First-principles data

Q: What does Boltzmann equation in r²SCAN give for Al1 La1 O4 Sr1 (P2_1/c) (temperature: 300)?
A: The orientation-averaged phonon thermal conductivity at room temperature from r²SCAN Boltzmann transport calculations is 2.53 W/m-K, the minimum over directions of the lattice thermal conductivity κl at room temperature from r2SCAN Boltzmann transport is 2.14 W/m-K, the r2SCAN Boltzmann-transport lattice thermal conductivity anisotropy (highest/lowest direction) at room temperature is 1.37, the r2SCAN average phonon linewidth-to-frequency ratio at room temperature is 3.0 % and the proportion of the phonon thermal conductivity due to interband tunnelling at room temperature in r2SCAN is 20 %.
As measured, Al1 La1 O4 Sr1 (I4/mmm) has a thermal conductivity of 6.1 W/(m K) (single crystal, Yb-doped laser crystal).

Q: What does Boltzmann equation in r²SCAN give for Ga3 In4 N7 (P3_1) (temperature: 300, grain: 20)?
A: The orientation-averaged phonon thermal conductivity at room temperature from r²SCAN Boltzmann transport calculations is 37.25 W/m-K, the minimum over directions of the lattice thermal conductivity κl at room temperature from r2SCAN Boltzmann transport is 36.96 W/m-K, the r2SCAN Boltzmann-transport lattice thermal conductivity anisotropy (highest/lowest direction) at room temperature is 1.02, the mean relative phonon linewidth at room temperature (BTE, r2SCAN) is 0.28 %, the relative coherence contribution to the lattice thermal conductivity at room temperature (BTE, r2SCAN) is 0.68 % and the average lattice thermal conductivity at room temperature for a grain size of 20 nm (BTE, r2SCAN) is 4.21 W/m-K.

Task: estimate the Boltzmann equation in r²SCAN+rVV10 result for Bi1 Ga3 In1 K1 Na3 Sb15 (Pm) (temperature: 300).
Answer: orientation-averaged phonon thermal conductivity at room temperature from r²SCAN Boltzmann transport calculations 0.53 W/m-K, minimum over directions of the lattice thermal conductivity κl at room temperature from r2SCAN Boltzmann transport 0.26 W/m-K, r2SCAN Boltzmann-transport lattice thermal conductivity anisotropy (highest/lowest direction) at room temperature 3.83, mean relative phonon linewidth at room temperature (BTE, r2SCAN) 4.97 % and relative coherence contribution to the lattice thermal conductivity at room temperature (BTE, r2SCAN) 23.54 %

Q: What does Boltzmann equation in r²SCAN give for RbCa2Y3In2Te8 (C2/m) (temperature: 300)?
A: The orientation-averaged phonon thermal conductivity at room temperature from r²SCAN Boltzmann transport calculations is 1.39 W/m-K, the minimum over directions of the lattice thermal conductivity κl at room temperature from r2SCAN Boltzmann transport is 1.21 W/m-K, the r2SCAN Boltzmann-transport lattice thermal conductivity anisotropy (highest/lowest direction) at room temperature is 1.28, the r2SCAN average phonon linewidth-to-frequency ratio at room temperature is 2.9 % and the relative coherence contribution to the lattice thermal conductivity at room temperature (BTE, r2SCAN) is 16.21 %.

Q: What does Boltzmann equation in r²SCAN give for O4 Sb1 Sc1 (Cmmm) (temperature: 300)?
A: The orientation-averaged phonon thermal conductivity at room temperature from r²SCAN Boltzmann transport calculations is 34.38 W/m-K, the minimum over directions of the lattice thermal conductivity κl at room temperature from r2SCAN Boltzmann transport is 20.11 W/m-K, the r2SCAN Boltzmann-transport lattice thermal conductivity anisotropy (highest/lowest direction) at room temperature is 2.61, the mean relative phonon linewidth at room temperature (BTE, r2SCAN) is 0.94 % and the relative coherence contribution to the lattice thermal conductivity at room temperature (BTE, r2SCAN) is 0.78 %.

Q: What does Boltzmann equation in r²SCAN give for Al2 C1 Ca1 O2 (P-3m1) (temperature: 300)?
A: The orientation-averaged phonon thermal conductivity at room temperature from r²SCAN Boltzmann transport calculations is 25.87 W/m-K, the lowest directional κL at room temperature (r2SCAN) is 25.6 W/m-K, the r2SCAN Boltzmann-transport lattice thermal conductivity anisotropy (highest/lowest direction) at room temperature is 1.02, the mean relative phonon linewidth at room temperature (BTE, r2SCAN) is 1.20 % and the relative coherence contribution to the lattice thermal conductivity at room temperature (BTE, r2SCAN) is 1.00 %.

Task: estimate the Boltzmann equation in r²SCAN result for zinc-blende CdSe (F-43m) (temperature: 300, grain: 50).
Answer: orientation-averaged phonon thermal conductivity at room temperature from r²SCAN Boltzmann transport calculations 8.18 W/m-K, minimum over directions of the lattice thermal conductivity κl at room temperature from r2SCAN Boltzmann transport 8.18 W/m-K, r2SCAN Boltzmann-transport lattice thermal conductivity anisotropy (highest/lowest direction) at room temperature 1.00, mean relative phonon linewidth at room temperature (BTE, r2SCAN) 2.77 %, relative coherence contribution to the lattice thermal conductivity at room temperature (BTE, r2SCAN) 1.78 % and average lattice thermal conductivity at room temperature for a grain size of 50 nm (r2SCAN) 2.5 W/m-K
When CdSe (P63mc) is measured, the thermal conductivity is 0.063 W/(cm K) (300 K).

Task: estimate the Boltzmann equation in r²SCAN result for Ge5 P6 (C2/m) (temperature: 300).
Answer: orientation-averaged phonon thermal conductivity at room temperature from r²SCAN Boltzmann transport calculations 20.16 W/m-K, lowest directional κL at room temperature (r2SCAN) 2.03 W/m-K, κph anisotropy (most conductive over least conductive direction) at room temperature in r2SCAN 23.0, r2SCAN average phonon linewidth-to-frequency ratio at room temperature 0.5 % and relative coherence contribution to the lattice thermal conductivity at room temperature (BTE, r2SCAN) 0.48 %

Task: estimate the Boltzmann equation in r²SCAN+rVV10 result for romarchite (SnO) (temperature: 300) (remark: without scattering by electrons).
Answer: orientation-averaged phonon thermal conductivity at room temperature from r²SCAN Boltzmann transport calculations 9.49 W/m-K, smallest principal value of the lattice thermal conductivity tensor at room temperature from r²SCAN with van der Waals interactions 4.00 W/m-K and r2SCAN Boltzmann-transport lattice thermal conductivity anisotropy (highest/lowest direction) at room temperature 3.06

Task: estimate the Boltzmann equation in r²SCAN result for Co4Sn3Ge3Te6 (R-3) (temperature: 300).
Answer: orientation-averaged phonon thermal conductivity at room temperature from r²SCAN Boltzmann transport calculations 3.40 W/m-K, minimum over directions of the lattice thermal conductivity κl at room temperature from r2SCAN Boltzmann transport 3.24 W/m-K, r2SCAN Boltzmann-transport lattice thermal conductivity anisotropy (highest/lowest direction) at room temperature 1.15, mean relative phonon linewidth at room temperature (BTE, r2SCAN) 0.72 % and relative coherence contribution to the lattice thermal conductivity at room temperature (BTE, r2SCAN) 5.24 %

Q: What does Boltzmann equation in r²SCAN+rVV10 give for C2 Cs2 Pd1 (P-3m1) (temperature: 300)?
A: The orientation-averaged phonon thermal conductivity at room temperature from r²SCAN Boltzmann transport calculations is 5.02 W/m-K, the minimum over directions of the lattice thermal conductivity κl at room temperature from r2SCAN Boltzmann transport is 1.24 W/m-K, the r2SCAN Boltzmann-transport lattice thermal conductivity anisotropy (highest/lowest direction) at room temperature is 10.13, the mean relative phonon linewidth at room temperature (BTE, r2SCAN) is 3.69 % and the relative coherence contribution to the lattice thermal conductivity at room temperature (BTE, r2SCAN) is 3.41 %.

Task: estimate the Boltzmann equation in r²SCAN result for Al1 In1 Na2 Sn4 (P2_1) (temperature: 300).
Answer: orientation-averaged phonon thermal conductivity at room temperature from r²SCAN Boltzmann transport calculations 1.02 W/m-K, minimum over directions of the lattice thermal conductivity κl at room temperature from r2SCAN Boltzmann transport 0.91 W/m-K, r2SCAN Boltzmann-transport lattice thermal conductivity anisotropy (highest/lowest direction) at room temperature 1.25, mean relative phonon linewidth at room temperature (BTE, r2SCAN) 3.25 % and relative coherence contribution to the lattice thermal conductivity at room temperature (BTE, r2SCAN) 11.54 %

Task: estimate the Boltzmann equation in r²SCAN result for Ag1 Sc1 Te4 V2 (P2_1/m) (temperature: 300) (remark: without scattering by spins).
Answer: orientation-averaged phonon thermal conductivity at room temperature from r²SCAN Boltzmann transport calculations 0.74 W/m-K, minimum over directions of the lattice thermal conductivity κl at room temperature from r2SCAN Boltzmann transport 0.52 W/m-K and r2SCAN Boltzmann-transport lattice thermal conductivity anisotropy (highest/lowest direction) at room temperature 1.75

Task: estimate the Boltzmann equation in r²SCAN result for zincblende ZnS (temperature: 300, grain: 20).
Answer: orientation-averaged phonon thermal conductivity at room temperature from r²SCAN Boltzmann transport calculations 36.10 W/m-K, minimum over directions of the lattice thermal conductivity κl at room temperature from r2SCAN Boltzmann transport 36.10 W/m-K, r2SCAN Boltzmann-transport lattice thermal conductivity anisotropy (highest/lowest direction) at room temperature 1.00, mean relative phonon linewidth at room temperature (BTE, r2SCAN) 1.78 %, relative coherence contribution to the lattice thermal conductivity at room temperature (BTE, r2SCAN) 1.07 % and average lattice thermal conductivity at room temperature for a grain size of 20 nm (r2SCAN) 4.5 W/m-K
Experiment gives it a thermal conductivity of 0.27 W/(cm K) (cubic, 300 K).

Task: estimate the Boltzmann equation in r²SCAN result for Be2SiO4 (I-4) (temperature: 300).
Answer: orientation-averaged phonon thermal conductivity at room temperature from r²SCAN Boltzmann transport calculations 82.98 W/m-K, lowest directional κL at room temperature (r2SCAN) 77.3 W/m-K, r2SCAN Boltzmann-transport lattice thermal conductivity anisotropy (highest/lowest direction) at room temperature 1.11, mean relative phonon linewidth at room temperature (BTE, r2SCAN) 0.33 % and relative coherence contribution to the lattice thermal conductivity at room temperature (BTE, r2SCAN) 0.13 %

Task: estimate the Boltzmann equation in r²SCAN+rVV10 result for As1 Mg1 Na1 (P4/nmm) (temperature: 300).
Answer: orientation-averaged phonon thermal conductivity at room temperature from r²SCAN Boltzmann transport calculations 2.69 W/m-K, minimum over directions of the lattice thermal conductivity κl at room temperature from r2SCAN Boltzmann transport 1.71 W/m-K, r2SCAN Boltzmann-transport lattice thermal conductivity anisotropy (highest/lowest direction) at room temperature 1.85, mean relative phonon linewidth at room temperature (BTE, r2SCAN) 4.94 % and relative coherence contribution to the lattice thermal conductivity at room temperature (BTE, r2SCAN) 5.47 %

Task: estimate the Boltzmann equation in r²SCAN+rVV10 result for Hg2GeTe4 (I-4) (temperature: 300).
Answer: orientation-averaged phonon thermal conductivity at room temperature from r²SCAN Boltzmann transport calculations 1.09 W/m-K, minimum over directions of the lattice thermal conductivity κl at room temperature from r2SCAN Boltzmann transport 0.79 W/m-K, r2SCAN Boltzmann-transport lattice thermal conductivity anisotropy (highest/lowest direction) at room temperature 1.58, mean relative phonon linewidth at room temperature (BTE, r2SCAN) 2.72 % and relative coherence contribution to the lattice thermal conductivity at room temperature (BTE, r2SCAN) 5.09 %
In experiments on Hg2GeTe4 (I-4), the thermal conductivity is 1 W/(m K) (polycrystal, 323 K, less the electrons' part).

Task: estimate the Boltzmann equation in r²SCAN+rVV10 result for Be1 O1 (F-43m) (temperature: 300, grain: 2).
Answer: orientation-averaged phonon thermal conductivity at room temperature from r²SCAN Boltzmann transport calculations 470.51 W/m-K, minimum over directions of the lattice thermal conductivity κl at room temperature from r2SCAN Boltzmann transport 470.51 W/m-K, r2SCAN Boltzmann-transport lattice thermal conductivity anisotropy (highest/lowest direction) at room temperature 1.00, mean relative phonon linewidth at room temperature (BTE, r2SCAN) 0.20 % and relative coherence contribution to the lattice thermal conductivity at room temperature (BTE, r2SCAN) 0.00 %
In the lab, Be1 O1 (P63mc) shows a thermal conductivity of 210 W/(m K) (300 K).

Q: What does Boltzmann equation in r²SCAN give for Bi1 Sb1 Zn1 (P4_12_12) (temperature: 300)?
A: The orientation-averaged phonon thermal conductivity at room temperature from r²SCAN Boltzmann transport calculations is 3.73 W/m-K, the minimum over directions of the lattice thermal conductivity κl at room temperature from r2SCAN Boltzmann transport is 3.11 W/m-K, the r2SCAN Boltzmann-transport lattice thermal conductivity anisotropy (highest/lowest direction) at room temperature is 1.30, the mean relative phonon linewidth at room temperature (BTE, r2SCAN) is 1.22 % and the relative coherence contribution to the lattice thermal conductivity at room temperature (BTE, r2SCAN) is 2.22 %.

Task: estimate the Boltzmann equation in r²SCAN+rVV10 result for Cd1 Sb2 (I4_122) (temperature: 300).
Answer: orientation-averaged phonon thermal conductivity at room temperature from r²SCAN Boltzmann transport calculations 1.73 W/m-K, minimum over directions of the lattice thermal conductivity κl at room temperature from r2SCAN Boltzmann transport 1.33 W/m-K, r2SCAN Boltzmann-transport lattice thermal conductivity anisotropy (highest/lowest direction) at room temperature 1.90, mean relative phonon linewidth at room temperature (BTE, r2SCAN) 3.13 % and relative coherence contribution to the lattice thermal conductivity at room temperature (BTE, r2SCAN) 5.15 %

Q: What does Boltzmann equation in r²SCAN give for Bi1 Nb3 S6 (P6_322) (temperature: 300) (remark: without scattering by electrons)?
A: The orientation-averaged phonon thermal conductivity at room temperature from r²SCAN Boltzmann transport calculations is 7.01 W/m-K, the lowest directional κL at room temperature (r2SCAN) is 3.51 W/m-K and the κph anisotropy (most conductive over least conductive direction) at room temperature in r2SCAN is 2.5.

Q: What does Boltzmann equation in r²SCAN give for Ag2 O4 Sn1 Zn1 (P2/m) (temperature: 300, grain: 50)?
A: The orientation-averaged phonon thermal conductivity at room temperature from r²SCAN Boltzmann transport calculations is 10.07 W/m-K, the minimum over directions of the lattice thermal conductivity κl at room temperature from r2SCAN Boltzmann transport is 5.72 W/m-K, the r2SCAN Boltzmann-transport lattice thermal conductivity anisotropy (highest/lowest direction) at room temperature is 2.94, the mean relative phonon linewidth at room temperature (BTE, r2SCAN) is 2.61 %, the relative coherence contribution to the lattice thermal conductivity at room temperature (BTE, r2SCAN) is 2.47 % and the average lattice thermal conductivity at room temperature for a grain size of 50 nm (r2SCAN) is 4.8 W/m-K.

Q: What does Boltzmann equation in r²SCAN give for Li3 Nb1 P4 Sr2 (P-3m1) (temperature: 300)?
A: The orientation-averaged phonon thermal conductivity at room temperature from r²SCAN Boltzmann transport calculations is 3.47 W/m-K, the minimum over directions of the lattice thermal conductivity κl at room temperature from r2SCAN Boltzmann transport is 3.15 W/m-K, the r2SCAN Boltzmann-transport lattice thermal conductivity anisotropy (highest/lowest direction) at room temperature is 1.30, the mean relative phonon linewidth at room temperature (BTE, r2SCAN) is 1.70 % and the relative coherence contribution to the lattice thermal conductivity at room temperature (BTE, r2SCAN) is 4.67 %.

Task: estimate the Boltzmann equation in r²SCAN result for CsSn3BiSb2 (Pnma) (temperature: 300).
Answer: orientation-averaged phonon thermal conductivity at room temperature from r²SCAN Boltzmann transport calculations 0.78 W/m-K, minimum over directions of the lattice thermal conductivity κl at room temperature from r2SCAN Boltzmann transport 0.19 W/m-K, r2SCAN Boltzmann-transport lattice thermal conductivity anisotropy (highest/lowest direction) at room temperature 9.14, mean relative phonon linewidth at room temperature (BTE, r2SCAN) 1.46 % and relative coherence contribution to the lattice thermal conductivity at room temperature (BTE, r2SCAN) 7.99 %

Q: What does Boltzmann equation in r²SCAN+rVV10 give for ordered GeTe0.5Se0.5 (R3m) (temperature: 300)?
A: The orientation-averaged phonon thermal conductivity at room temperature from r²SCAN Boltzmann transport calculations is 2.38 W/m-K, the minimum over directions of the lattice thermal conductivity κl at room temperature from r2SCAN Boltzmann transport is 1.37 W/m-K, the r2SCAN Boltzmann-transport lattice thermal conductivity anisotropy (highest/lowest direction) at room temperature is 2.10, the mean relative phonon linewidth at room temperature (BTE, r2SCAN) is 2.56 % and the relative coherence contribution to the lattice thermal conductivity at room temperature (BTE, r2SCAN) is 6.80 %.
Measurements on GeTe0.5Se0.5 (alloy, R3m) find a thermal conductivity of 1 W/(m K) (300 K, less the electrons' part).

Q: What does Boltzmann equation in r²SCAN give for KMo2O4 (P-1) (temperature: 300)?
A: The orientation-averaged phonon thermal conductivity at room temperature from r²SCAN Boltzmann transport calculations is 6.57 W/m-K, the minimum over directions of the lattice thermal conductivity κl at room temperature from r2SCAN Boltzmann transport is 2.57 W/m-K, the r2SCAN Boltzmann-transport lattice thermal conductivity anisotropy (highest/lowest direction) at room temperature is 3.55, the mean relative phonon linewidth at room temperature (BTE, r2SCAN) is 1.51 % and the relative coherence contribution to the lattice thermal conductivity at room temperature (BTE, r2SCAN) is 4.44 %.

Task: estimate the Boltzmann equation in r²SCAN result for Ge1 Mn1 N2 (I-42d) (temperature: 300) (remark: without scattering by spins).
Answer: orientation-averaged phonon thermal conductivity at room temperature from r²SCAN Boltzmann transport calculations 54.39 W/m-K, lowest directional κL at room temperature (r2SCAN) 49.2 W/m-K and r2SCAN Boltzmann-transport lattice thermal conductivity anisotropy (highest/lowest direction) at room temperature 1.32

Q: What does Boltzmann equation in r²SCAN+rVV10 give for Ba1 Cu2 Si1 Te4 (Cc) (temperature: 300)?
A: The orientation-averaged phonon thermal conductivity at room temperature from r²SCAN Boltzmann transport calculations is 0.82 W/m-K, the minimum over directions of the lattice thermal conductivity κl at room temperature from r2SCAN Boltzmann transport is 0.65 W/m-K, the r2SCAN Boltzmann-transport lattice thermal conductivity anisotropy (highest/lowest direction) at room temperature is 1.40, the mean relative phonon linewidth at room temperature (BTE, r2SCAN) is 7.01 % and the relative coherence contribution to the lattice thermal conductivity at room temperature (BTE, r2SCAN) is 18.81 %.

Q: What does Boltzmann equation in r²SCAN+rVV10 give for ordered Mg0.75Hg0.25Po (Pmn2_1) (temperature: 300)?
A: The orientation-averaged phonon thermal conductivity at room temperature from r²SCAN Boltzmann transport calculations is 0.59 W/m-K, the minimum over directions of the lattice thermal conductivity κl at room temperature from r2SCAN Boltzmann transport is 0.51 W/m-K, the r2SCAN Boltzmann-transport lattice thermal conductivity anisotropy (highest/lowest direction) at room temperature is 1.32, the mean phonon Γ/ω (r2SCAN+vdW, 300 K) is 5.7 % and the relative coherence contribution to the lattice thermal conductivity at room temperature (BTE, r2SCAN) is 17.10 %.

Task: estimate the Boltzmann equation in r²SCAN result for Bi1 K1 Ni2 Sb2 Zr2 (P3m1) (temperature: 300).
Answer: orientation-averaged phonon thermal conductivity at room temperature from r²SCAN Boltzmann transport calculations 3.83 W/m-K, lowest directional κL at room temperature (r2SCAN) 1.25 W/m-K, κph anisotropy (most conductive over least conductive direction) at room temperature in r2SCAN 4.1, r2SCAN average phonon linewidth-to-frequency ratio at room temperature 0.9 % and relative coherence contribution to the lattice thermal conductivity at room temperature (BTE, r2SCAN) 2.00 %

Task: estimate the Boltzmann equation in r²SCAN+rVV10 result for Se8S (C2) (temperature: 300) (remark: relaxed again to a volume 9% smaller than its try's).
Answer: orientation-averaged phonon thermal conductivity at room temperature from r²SCAN Boltzmann transport calculations 1.59 W/m-K, minimum over directions of the lattice thermal conductivity κl at room temperature from r2SCAN Boltzmann transport 0.71 W/m-K, r2SCAN Boltzmann-transport lattice thermal conductivity anisotropy (highest/lowest direction) at room temperature 4.48, mean relative phonon linewidth at room temperature (BTE, r2SCAN) 3.08 % and relative coherence contribution to the lattice thermal conductivity at room temperature (BTE, r2SCAN) 10.67 %

Q: What does Boltzmann equation in r²SCAN+rVV10 give for In2 K1 Te4 Tl1 (I422) (temperature: 300)?
A: The orientation-averaged phonon thermal conductivity at room temperature from r²SCAN Boltzmann transport calculations is 0.63 W/m-K, the minimum over directions of the lattice thermal conductivity κl at room temperature from r2SCAN Boltzmann transport is 0.37 W/m-K, the r2SCAN Boltzmann-transport lattice thermal conductivity anisotropy (highest/lowest direction) at room temperature is 3.07, the mean relative phonon linewidth at room temperature (BTE, r2SCAN) is 3.97 % and the relative coherence contribution to the lattice thermal conductivity at room temperature (BTE, r2SCAN) is 11.09 %.